Simulation summary

According to HISS, a Rh atom occupying a Mo lattice site (Rh$_{\mathrm{Mo}}$) in 3R-molybdenum disulphide [#160] (14.3% Rh-doped) has a calculated widest DOS gap near the Fermi level E$_F$ of 0.779 eV, a calculated energy separation between the highest filled and lowest empty states of 0.779 eV, a net spin magnetic moment per cell of 3 μB and a maximum local spin moment of 0.471 μB.
At the HISS level, a neutral Se antisite on the S site (Se$_{\mathrm{S}}$) (site 2 of 4) in trigonal Zn$_3$MgS$_2$Se$_2$ [#156] (64-atom host supercell) shows a calculated widest DOS gap near the Fermi level E$_F$ of 2.982 eV and a calculated energy separation between the highest filled and lowest empty states of 2.982 eV.
According to LAK, a Br atom occupying an O lattice site (Br$_{\mathrm{O}}$) in tetragonal MgAl$_2$O$_4$ (magnesium aluminum oxide) [#141] (substituted fraction x = 1/16) has a calculated widest DOS gap near the Fermi level E$_F$ of 5.474 eV and a calculated energy separation between the highest filled and lowest empty states of 0.000 eV.
According to r²SCAN, tetragonal AlZn$_2$CuS$_4$ [#121] has a calculated widest DOS gap near the Fermi level E$_F$ of 2.196 eV and a calculated energy separation between the highest filled and lowest empty states of 2.196 eV.
At the HISS level, a sheet of NpSeO5 (remark: doubtful) shows a calculated widest DOS gap near the Fermi level E$_F$ of 4.712 eV.
At the HSE level, a neutral La-site vacancy (V$_{\mathrm{La}}$) in rhombohedral W$_2$ZnLa$_2$Ba$_2$O$_{12}$ [#148] (38-atom host supercell) shows a calculated widest DOS gap near the Fermi level E$_F$ of 2.112 eV, a calculated energy separation between the highest filled and lowest empty states of 1.203 eV, a net spin magnetic moment per cell of 3 μB and a maximum local spin moment of 0.813 μB. Experimentally, undoped W2ZnLa2Ba2O12 (R-3) has a band gap of 3.75 eV (powder, diffuse reflectance).
According to LDA, rhombohedral Al$_4$PAsSb$_2$ [#160] has a calculated widest DOS gap near the Fermi level E$_F$ of 0.451 eV and a calculated energy separation between the highest filled and lowest empty states of 0.451 eV.
According to r2SCAN0, trigonal Sn$_6$GeSi$_5$ [#156] (remark: doubtful) has a calculated widest DOS gap near the Fermi level E$_F$ of 0.778 eV and a calculated energy separation between the highest filled and lowest empty states of 0.778 eV.
At the r²SCAN level, LiCuAl2Se4 [I-4] shows a calculated widest DOS gap near the Fermi level E$_F$ of 2.233 eV and a calculated energy separation between the highest filled and lowest empty states of 2.233 eV.
According to HISS, a neutral Te-site vacancy (V$_{\mathrm{Te}}$) (site 1 of 2) in orthorhombic Mg$_4$STe$_3$ [#25] (32-atom host supercell) has a calculated widest DOS gap near the Fermi level E$_F$ of 2.117 eV and a calculated energy separation between the highest filled and lowest empty states of 2.117 eV.
According to r²SCAN, an Au atom occupying an Al lattice site (Au$_{\mathrm{Al}}$) (site 4 of 4) in kyanite (Al$_2$SiO$_5$) (substituted fraction x = 1/8) has a calculated widest DOS gap near the Fermi level E$_F$ of 2.735 eV and a calculated energy separation between the highest filled and lowest empty states of 0.614 eV. When undoped Al2SiO5 (kyanite, P-1) is measured, the band gap is 9.4 eV (300 K, normal-incidence specular reflectance).
At the DD-RSH-CAM+SOC level, niobium trisulfide-I [#2] shows a calculated widest DOS gap near the Fermi level E$_F$ of 1.081 eV and a calculated energy separation between the highest filled and lowest empty states of 1.081 eV. In the lab, it shows a band gap of 1.0 eV (photoconduction edge).
At the r2SCANh level, a neutral Cl vacancy in CoCNO2H5Cl2 [C2/c] (48-atom cell) (remark: doubtful) shows a calculated widest DOS gap near the Fermi level E$_F$ of 1.057 eV.
According to DD-r2SCANH, a N atom occupying a S lattice site (N$_{\mathrm{S}}$) (site 2 of 7) in triclinic SnPt$_3$SeS$_7$ [#1] (substituted fraction x = 1/28) has a calculated widest DOS gap near the Fermi level E$_F$ of 1.449 eV, a calculated energy separation between the highest filled and lowest empty states of 1.449 eV, a net spin magnetic moment per cell of 1 μB and a maximum local spin moment of 0.754 μB.
According to HSE, a P atom occupying a S lattice site (P$_{\mathrm{S}}$) (site 1 of 3) in monoclinic Ba$_2$TeS$_4$ [#11] (substituted fraction x = 1/16) (remark: doubtful) has a calculated widest DOS gap near the Fermi level E$_F$ of 0.852 eV.
At the HSE level, a Cd atom occupying a Hg lattice site (Cd$_{\mathrm{Hg}}$) in rhombohedral NiHg$_2$TeO$_6$ [#148] (substituted fraction x = 1/8) (remark: not the ground state) shows a calculated widest DOS gap near the Fermi level E$_F$ of 1.892 eV, a calculated energy separation between the highest filled and lowest empty states of 1.892 eV, a net spin magnetic moment per cell of 8 μB and a maximum local spin moment of 1.755 μB.